Calculated properties

compound, space group, case, theory, remark, result, experiment
olivine LiMnPO4, -, -, r²SCAN+U, -, lattice constant a 10.440 Å; lattice constant b 6.105 Å; lattice constant c 4.728 Å, "a = 10.456 Å (olivine, powder XRD, on the paper's own axes)"
MgNb2O6, "Pbcn, no. 60", -, HSE06+D3, -, static dielectric constant 20.4, "static permittivity 21.4 (ceramic, at microwave frequencies)"
Bi12SiO20, I23, -, HSEsol, -, bulk modulus 67 GPa, "bulk modulus 63 GPa (powder, synchrotron X-ray diffraction under pressure)"
UN, "Fm-3m, no. 225", -, r²SCAN+D4, -, formation energy -1.56 eV per atom, "formation enthalpy -72.4 kcal/mol, or -1.57 eV/atom (298 K, average of fluorine and oxygen calorimetry values, combustion calorimetry)"
EuSe2, I4/mcm, -, HSEsol, -, calculated band gap 0.62 eV, -
SbF3, "Ama2, no. 40", -, r²SCAN0, -, formation energy -2.52 eV per atom, "formation enthalpy -915.5 kJ/mol (orthorhombic, 298 K)"
Sr2ZnSn2OS6, "P-421m, no. 113", -, HSE06 hybrid DFT, -, lattice constant a 9.721 Å; lattice constant c 6.377 Å, "a = 9.664, c = 6.33 Å (tetragonal)"
BiCuOSe, P4/nmm, -, SCAN, -, calculated least direct gap 0.55 eV, -
rhombohedral Bi2Te3, R-3m, -, r²SCANh, -, calculated least direct gap 1.28 eV, smallest direct gap 0.18 eV
TeCl4, "C2/c, no. 15", -, r²SCAN+D3, -, formation energy -0.79 eV per atom, formation enthalpy -326.35 kJ/mol (298.15 K)
Ba2TiO4, "P21/c, no. 14", -, DFT (PBEsol), -, lattice constant a 6.103 Å; lattice constant b 7.614 Å; lattice constant c 11.736 Å; cell angle β 117.27 degrees, -
B2 YMg, Pm-3m, -, revPBE, -, isotropic shear modulus 21.2 GPa; isotropic Young's modulus 54.1 GPa; isotropic Poisson's ratio 0.277; elastic constant C11 52.1 GPa; elastic constant C12 34.5 GPa; elastic constant C13 34.5 GPa, "shear modulus 26.8 GPa (Voigt average from measured stiffnesses), C11 53.3 GPa, C12 36.4 GPa"
Ti2Ag, "I4/mmm, no. 139", -, BLYP, -, formation energy -0.07 eV per atom, "formation enthalpy -6.901 kJ/mol (powder, direct synthesis calorimetry)"
TlSe-type TlS, -, -, vdW-DF-cx, -, lattice constant a 7.700 Å; lattice constant c 6.847 Å, "a = 7.79, c = 6.8 Å (TlSe type (B37), tetragonal, X-ray diffraction)"
CaI2, "P-3m1, no. 164", geometry from r2SCAN plus rVV10 nonlocal correlation, QSGW, -, calculated band gap 6.65 eV, band gap 6.0 eV
spinel CdCr2S4, Fd-3m, -, r²SCAN+D4, -, lattice constant a 10.242 Å, a = 10.19 Å (spinel)
LuCd4O(BO3)3, "Cm, no. 8", -, LAK, -, formation energy -2.30 eV per atom, -
B2 TiRu, "Pm-3m, no. 221", -, AM05, -, formation energy -0.73 eV per atom, "formation enthalpy -154 kJ/mol, or -0.798 eV per atom (by calorimetry)"
NbCo3, "P63mc, no. 186", -, LAK, -, formation energy -0.03 eV per atom, NbCo3 (phase not stated): formation enthalpy -14.1 kcal/mol (298 K)
c-Zr3N4, I-43d, -, revTPSS, -, volume 11.0 Å³ per atom, volume 10.94 Å³/atom (diffraction)
K3YF6, "P21/c, no. 14", -, LAK, -, formation energy -3.66 eV per atom, -
orthorhombic Al2W3O12, -, -, r²SCAN+D4, without LO-TO splitting, highest zone-center phonon frequency 1062 cm⁻¹, -
CaBi2, "Cmcm, no. 63", -, r²SCANh, -, lattice constant a 4.754 Å; lattice constant b 17.291 Å; lattice constant c 4.535 Å, "a = 4.696, b = 17.081, c = 4.611 Å (orthorhombic ZrSi2 type, 300 K, powder XRD, on the paper's own axes)"
CsVO3, "Pbcm, no. 57", -, vdW-DF2, -, volume 20.5 Å³ per atom, volume 19.11 Å³/atom (diffraction)